With DFT (PBEsol), we obtain for a neutral Ga vacancy defect (Vac_Ga) in InGaP2 (indium gallium phosphide) (space group P3m1) (36-atom supercell) an average displacement of first-nearest-neighbor atoms away from the defect site of -0.174 Å and a max. displacement of host atoms of 0.521 Å.

With DFT (PBEsol), we obtain for the (010) surface plane of Sc2Pt3Si2 (scandium platinum silicide) (space group Pbam) (8.7-Å-thick slab) a WF of 3.80 eV.

Calculations on MgGeN2 (11-20) (space group P3m1) (4.8-Å-thick slab) with DFT (PBEsol) yield a computed smallest direct gap of 0.870 eV. In the lab, MgGeN2 (Pna21) shows a band gap of 4.28 eV (film, optical transmittance).

Calculations on a 2D form of Ga2SeS (space group P-3m1) (3L) with PBE+D3(BJ) yield a cleavage energy of 0.31 J m⁻².

Calculations on the (101) surface of PtO (space group P42/mmc) (8.0 Å film) with DFT (r2SCAN) yield a surface energy σ of 1.13 J m⁻².

Calculations on Te substituting for Se (Te_Se) in Cu3Se2 (copper selenide) (space group Cm) (1 out of 12) with WC (remark: doubtful: it includes the strain energy of another functional's geometry) yield a substitution energy of 0.40 eV.

With DFT (r2SCAN), we obtain for a neutral Zr antisite on the Ni site (Zr_Ni) (16-fold site) in ZrNi5 intermetallic (space group F-43m) (24-atom supercell) an average DOS within approximately ±0.4 eV of the Fermi level of 0.767 states/eV per atom.

With MACE-MPA-0 (machine-learned potential), we obtain for Si substituting for B (Si_B) in a sheet of BN (1 out of 16) a substitution energy of 2.36 eV.